Calculations on pyrite-type RuS₂ (space group Pa-3, No. 205) with WC yield a calculated band gap of 0.51 eV. When it is measured, the band gap is 1.38 eV.
Calculations on beta-Li₃N (space group P6₃/mmc, No. 194) (-1.5% uniaxial strain along [1-100]) with DFT-PBEsol yield a G_VRH of 49.44 GPa, a Hill-averaged Young's modulus of 120.3 GPa, a total energy per atom referenced to zero strain of 0.738 meV per atom, a uniaxial stress (tension positive) of -1.902 GPa and a ν (Hill average) of 0.217.
With DFT-PBEsol, we obtain for tetragonal RhNiTi₂ (space group P4/mmm, No. 123) (on the lattice of RhNiAl2) (remark: doubtful) a mean Fermi velocity ⟨vF⟩ of 3.022 10⁵ m/s.
Calculations on zinc-blende AlP (at 6 GPa) with rSCAN yield a hole conductivity effective mass (directional harmonic mean) of 0.373 m_e.
With DFT-r2SCAN, we obtain for tetragonal NbSiAs (space group P4/nmm, No. 129) (at 6 GPa) an electronic density of states near the Fermi level (within about 0.2 eV) of 0.170 states/eV per atom, an isotropically averaged Drude plasma energy of 2.234 eV, an ab-plane unscreened plasma frequency of 2.302 eV, a Drude ħω_p (c-axis component) of 2.093 eV, a (ρλ)_avg over directions of 47.24 10⁻¹⁶ Ω m² and a ρ0λ within the basal plane of 43.80 10⁻¹⁶ Ω m².
With DFT-PBEsol, we obtain for zinc-blende CdS a calculated direct band gap of 1.014 eV. When CdS (F-43m) is measured, the band gap is 2.42 eV (sphalerite, 298 K).
Calculations on trigonal Li₂F (space group P-3m1, No. 164) with DFT-PBEsol yield an electronic density of states near the Fermi level (within about 0.2 eV) of 0.135 states/eV per atom, an isotropically averaged Drude plasma energy of 4.444 eV, an ab-plane unscreened plasma frequency of 5.356 eV, a Drude ħω_p (c-axis component) of 1.365 eV, a (ρλ)_avg over directions of 20.28 10⁻¹⁶ Ω m² and a ρ0λ within the basal plane of 13.96 10⁻¹⁶ Ω m².
With PET-OMAD-S (machine-learned potential), we obtain for tetragonal Ti₂NbRu₃ (space group P4/mmm, No. 123) a G_VRH of 86.64 GPa, a Hill-averaged Young's modulus of 229.4 GPa, a c11 of 343.0 GPa, a c12 of 124.1 GPa, a c13 of 171.4 GPa and a c33 of 339.1 GPa.
Calculations on B2 RuAl with DFT (LDA) yield a mean atomic volume of 12.9 Å³ per atom. In the lab, RuAl (Pm-3m) shows a volume of 13.39 Å³/atom (diffraction).
With DFT-PBEsol, we obtain for tetragonal PtS (+1% uniaxial strain along [001]) a mean transverse strain ε_trans of -0.504 %.
Calculations on α-MgH₂ (space group P4₂/mnm, No. 136) (+2.25% shear strain between [001] and [100]) with WC yield a total energy per atom referenced to zero strain of 0.580 meV per atom and a stress in shear of 0.826 GPa.
Calculations on tetragonal Nb₂Hf₂C₃ (space group I4/mmm, No. 139) with DFT-PBEsol yield a formation energy per atom of -0.69 eV atom⁻¹.
Calculations on IrO2 (space group P42/mnm) (-1.5% biaxial strain in the (100) plane) with DFT-PBEsol yield an electronic density of states near the Fermi level (within about 0.2 eV) of 0.469 states/eV per atom, an isotropically averaged Drude plasma energy of 3.980 eV, a (ρλ)_avg over directions of 11.72 10⁻¹⁶ Ω m², a total energy per atom referenced to zero strain of 5.127 meV per atom and a mean biaxial stress (tension positive) of -5.198 GPa.
With DFT-r2SCAN, we obtain for rhombohedral Ta₂Re₃ (space group R-3m, No. 166) an electronic density of states near the Fermi level (within about 0.2 eV) of 0.570 states/eV per atom, a G_VRH of 156.8 GPa, a Hill-averaged Young's modulus of 402.6 GPa, a c11 of 525.7 GPa, a c12 of 221.1 GPa and a c13 of 195.6 GPa.
With DFT-PBEsol, we obtain for rhombohedral HfNbC₂ (space group R-3m, No. 166) (on the lattice of HfZrC2) an avg. NN distance rNN of 2.307 Å and a ⟨d⟩ from the Nb site to its 6 NNs of 2.295 Å.
Calculations on tetragonal Cd₂PbS₃ (space group I-4m2, No. 119) with PBEsol+D3 (remark: without LO-TO splitting) yield a top zone-centre optical mode of 293 cm⁻¹.